Calculated properties

Crystal  Space group  Case  Theory  Result  measured
SnBe4SSe4  Imm2  -  DFT-PBEsol  volumetric mass density 4.361 g/cm³; mean NN distance 2.259 Å; cell parameter a 3.647 Å; b 3.687 Å; unit-cell edge length c 28.47 Å; average distance from the Sn site to its 4 nearest neighbors 2.814 Å  -
Cu12As4S13  I-43m, cubic  -1% equibiaxial strain in (001)  DFT-PBEsol  volumetric mass density 4.872 g/cm³; mean NN distance 2.225 Å; shortest center-to-vertex distance in the Cu coordination polyhedron 2.198 Å; maximum first-shell bond length around copper 2.259 Å; perpendicular strain ε_⊥ along the (001) normal 1.413 %  unstrained Cu12As4S13 (tetrahedrite, I-43m): density 4.642 g/cm³ (298 K, X-ray diffraction)
AuAlCl4  R-3m, rhombohedral  -  PBE+D3(BJ)  volumetric mass density 4.763 g/cm³; mean NN distance 2.577 Å; cell parameter a 3.711 Å; unit-cell edge length c 32.07 Å; average distance from the Cl site to its 3 nearest neighbors 2.577 Å  -
PtCu2  Fm-3m, cubic  -  DFT-r2SCAN  volumetric mass density 11.33 g/cm³; mean NN distance 2.484 Å; cell parameter a 5.737 Å; average distance from the Cu site to its 4 nearest neighbors 2.484 Å  -
In4Sb3N  P-43m, cubic  -  DFT-r2SCAN  volumetric mass density 5.954 g/cm³; mean NN distance 2.477 Å; cell parameter a 6.161 Å; mean first-shell distance at the In site 2.267 Å  -
CaPbHf2O6  P4mm, tetragonal  -  DFT-PBEsol  volumetric mass density 8.425 g/cm³; mean NN distance 2.112 Å; cell parameter a 4.064 Å; unit-cell edge length c 8.358 Å; average distance from the Hf site to its 5 nearest neighbors 2.036 Å  -
VMoSSe3  P3m1  -  rev-vdW-DF2  volumetric mass density 5.881 g/cm³; mean NN distance 2.471 Å; cell parameter a 3.271 Å; unit-cell edge length c 12.67 Å; average distance from the V site to its 6 nearest neighbors 2.481 Å  -
NbSi  Cmmm, orthorhombic  -  DFT-PBE  volumetric mass density 6.339 g/cm³; mean NN distance 2.600 Å; cell parameter a 3.556 Å; b 4.700 Å; unit-cell edge length c 3.793 Å; average distance from the Nb site to its 12 nearest neighbors 2.855 Å  -
AlP  P63/mmc  -  DFT-PBE  volumetric mass density 2.421 g/cm³; mean NN distance 2.356 Å; cell parameter a 4.081 Å; unit-cell edge length c 5.510 Å; shortest Al–X distance (X any atom) 2.356 Å  AlP (cubic, F-43m): density 2.4 g/cm³ (300 K)
In3Al5As8  P3m1, trigonal  -  DFT-r2SCAN  volumetric mass density 4.500 g/cm³; mean NN distance 2.497 Å; cell parameter a 4.114 Å; unit-cell edge length c 27.15 Å; average distance from the As site to its 4 nearest neighbors 2.530 Å  -
cubic CsPbBr3  Pm-3m, cubic  [110] axis strained uniaxially by +1.2%  DFT-PBE  volumetric mass density 4.427 g/cm³; mean NN distance 3.247 Å; shortest center-to-vertex distance in the Br coordination polyhedron 3.002 Å; maximum first-shell bond length around bromine 3.010 Å; mean strain normal to the load axis -0.439 %  unstrained CsPbBr3 (orthorhombic, Pnma): density 4.87 g/cm³ (300 K)
Nb2ZrTiO8  P-42m, tetragonal  -  DFT-PBE  volumetric mass density 5.827 g/cm³; mean NN distance 1.981 Å; cell parameter a 5.007 Å; unit-cell edge length c 5.149 Å; average distance from the Nb site to its 8 nearest neighbors 2.199 Å  -
Cd4SnSiO8  P2/m  -  DFT-PBE  volumetric mass density 7.023 g/cm³; mean NN distance 2.057 Å; cell parameter a 5.579 Å; b 3.102 Å; unit-cell edge length c 9.903 Å; angle between the a and c axes of the conventional cell 92.22 degrees  -
AlGe2TaO6  Fm-3m  -  DFT (LDA)  volumetric mass density 6.836 g/cm³; mean NN distance 2.026 Å; cell parameter a 7.585 Å; average distance from the Al site to its 6 nearest neighbors 1.850 Å  -
InNa7O4  P2/m, monoclinic  -  DFT-PBE  volumetric mass density 2.149 g/cm³; mean NN distance 2.195 Å; cell parameter a 5.604 Å; b 6.871 Å; unit-cell edge length c 6.818 Å; angle between the a and c axes of the conventional cell 90.59 degrees  -
Zr2InC MAX phase  -  -  DFT-PBE  volumetric mass density 6.927 g/cm³; mean NN distance 2.527 Å; cell parameter a 3.366 Å; unit-cell edge length c 15.11 Å; average distance from the Zr site to its 3 nearest neighbors 2.303 Å  density 7.1 g/cm³ (theoretical density from lattice parameters), a = 3.34, c = 14.91 Å (MAX phase)
HgZrH6  R-3m  -  DFT-PBEsol  volumetric mass density 7.529 g/cm³; mean NN distance 2.012 Å; cell parameter a 3.212 Å; unit-cell edge length c 22.05 Å; average distance from the Hg site to its 8 nearest neighbors 2.518 Å  -
BeHg3S3Te  Pmm2, orthorhombic  -  DFT-PBEsol  volumetric mass density 8.476 g/cm³; mean NN distance 2.563 Å; cell parameter a 3.616 Å; b 5.615 Å; unit-cell edge length c 8.052 Å; average distance from the Be site to its 6 nearest neighbors 2.588 Å  -
HfSiO4  F-43m, cubic  -0.75% equibiaxial strain in (001)  DFT-PBE  volumetric mass density 3.219 g/cm³; mean NN distance 1.682 Å; shortest center-to-vertex distance in the Hf coordination polyhedron 1.934 Å; maximum first-shell bond length around hafnium 1.934 Å; perpendicular strain ε_⊥ along the (001) normal 1.148 %  unstrained HfSiO4 (tetragonal, I41/amd): density 7 g/cm³ (298 K)
beta-cristobalite-type GeO2  I-42d, tetragonal  -  DFT-PBEsol  volumetric mass density 3.599 g/cm³; cell parameter a 5.075 Å; unit-cell edge length c 7.498 Å  GeO2 (amorphous, vitreous): density 3.637 g/cm³ (298 K)
Co2Ge  Pnma, orthorhombic  -  DFT-PBEsol  volumetric mass density 9.514 g/cm³; mean NN distance 2.343 Å; cell parameter a 4.949 Å; b 3.770 Å; unit-cell edge length c 7.128 Å; average distance from the Co site to its 13 nearest neighbors 2.553 Å  a = 5.02, b = 3.82, c = 7.26 Å (orthorhombic Co2Si-type, XRD, on the paper's own axes); Co2Ge (hexagonal, P63/mmc): density 8.91 g/cm³ (theoretical)
CdPbZr2S6  Pmm2, orthorhombic  -  DFT-PBEsol  volumetric mass density 4.503 g/cm³; mean NN distance 2.495 Å; cell parameter a 4.978 Å; b 10.01 Å; unit-cell edge length c 5.139 Å; average distance from the Cd site to its 4 nearest neighbors 2.586 Å  -
Li2SO4  Fddd  -  DFT-PBEsol  volumetric mass density 2.609 g/cm³; mean NN distance 1.631 Å; cell parameter a 5.585 Å; b 9.231 Å; unit-cell edge length c 10.86 Å; average distance from the Li site to its 6 nearest neighbors 2.190 Å  Li2SO4 (monoclinic, P21/c): density 2221 kg/m³, or 2.221 g/cm³ (298 K)
BaAg2Se2  P-3m1  -  DFT-PBEsol  volumetric mass density 6.647 g/cm³; mean NN distance 2.809 Å; cell parameter a 4.476 Å; unit-cell edge length c 7.357 Å; average distance from the Se site to its 4 nearest neighbors 2.711 Å  -